First-principles data

tetragonal RbNa2AsO4 (space group I-42m, #121) / DFT-r2SCAN / calculated VBM–CBM gap: 4.33 eV
pseudowollastonite-type BaGeO3 / r2SCANh / calculated VBM–CBM gap: 5.20 eV
orthorhombic Cu8SiS6 (space group Pmn21, #31) / DFT-HSE06 / calculated VBM–CBM gap: 1.99 eV; vs experiment: Cu8SiS6 (phase matching PDF 00-039-1198, Pmn21): band gap = 1.84 eV (film, photoluminescence)
orthorhombic K8As2Te (space group Immm, #71) / DFT-HSE06 / calculated VBM–CBM gap: 1.12 eV
monoclinic BaSnS2 (space group P21/c, #14) / DFT-HSE06 / calculated VBM–CBM gap: 2.31 eV; vs experiment: band gap = 2.4 eV (monoclinic)
cubic BaSnO3 (space group Pm-3m) / an optimally tuned hybrid with spin-orbit coupling / calculated VBM–CBM gap: 3.27 eV; vs experiment: band gap = 3.1 eV (perovskite)
monoclinic ZnTeO4 (space group P2/c, #13) / G0W0 with spin-orbit coupling / calculated VBM–CBM gap: 3.17 eV
monoclinic Tm2GaGe (space group P21/m, #11) / DFT-r2SCAN (remark: 4f levels left out) / calculated VBM–CBM gap: 0.00 eV